With DFT (PBE), we obtain for Zr2Co2PSb in #160 an average electron effective mass of 2.17 m0.
Calculations on Zr6AlSiC4 in #187 with DFT (PBEsol) yield a mass density of 5.933 g/cm^3, an average nearest-neighbor distance of 2.381 Å, an a-axis length of 3.306 Å, a cell length c of 19.23 Å and a mean radius of the first coordination shell around the zirconium site of 2.306 Å.
Calculations on ordered Ge2.5Si0.5N4 in #6 (+1% uniaxial strain along [010], other dimensions held) with HSE06@PBE yield a calculated energy band gap of 3.88 eV.
With DFT (PBE), we obtain for intermetallic Ca2ZnBi2 in #72 a formation enthalpy of -0.64 eV/atom.
Calculations on RuNiCo2 in P4/mmm with WC yield an electronic DOS in a window of about ±0.2 eV centered on the Fermi energy of 1.379 states/eV per atom, an avg. Fermi velocity vF of 2.764 10⁵ m/s, a spin polarization near the Fermi level of 5.87 % and a highest spin magnetic moment among all atomic sites of 1.241 μ_B.
With DFT-LDA, we obtain for KLaTi2O6 in P4/mmm (+3% uniaxial strain along [100], other dimensions held) a strain energy of 10.21 meV atom⁻¹ and a stress along the uniaxial loading direction (positive for tension) of 9.487 GPa.
Calculations on intermetallic PtAu in #187 with DFT (PBEsol) yield a frequency of the lowest Γ-point optical mode (negative values denote imaginary frequencies) of 38.67 cm-1.
Calculations on intermetallic YHf2Zr in #25 (+2.4% uniaxial strain along [001]) with r2SCAN meta-GGA yield a volume per atom of 25.0 Å^3/atom.
Calculations on an isolated sheet of titanium sulfide TiS2 with RPBE (remark: doubtful) yield a frequency of the lowest Γ-point optical mode (negative values denote imaginary frequencies) of 85.20 cm-1.
With DFT (PBEsol), we obtain for the vanadium ruthenium silicide VRuSi in #216 a volume per atom of 15.1 Å^3/atom.
Calculations on Li2W2O7 in P-1 (-1% biaxial strain in the (001) plane) with DFT (PBEsol) yield a calculated energy band gap of 3.54 eV. Experimentally, unstrained Li2W2O7 (P-1) has an optical gap of 4.03 eV (powder, absorption onset in UV-Vis diffuse reflectance).
Calculations on tetragonal SrTiO3 with PBE0 yield a calculated energy band gap of 4.07 eV. Experimentally, it has a band gap of 3.25 eV (perovskite, single crystal, 8 K, time-gated photoluminescence).